| Crystal | Space group | Case | Theory | V/N [Å3/atom] | observed |
|---|---|---|---|---|---|
| monoclinic Sr5H4Br6 | C2/m | no spin | PBE | 25.3 | - |
| orthorhombic KClO4 | Pnma | - | r²SCAN+rVV10 | 14.3 | volume = 14.80 Å³/atom (120 K, diffraction) |
| orthorhombic BiHgO2I | Pnma | - | r²SCAN+rVV10 | 22.4 | - |
| tetragonal gadolinium gold silicide GdAu6Si2 | P4/mmm | - | PBE | 18.5 | - |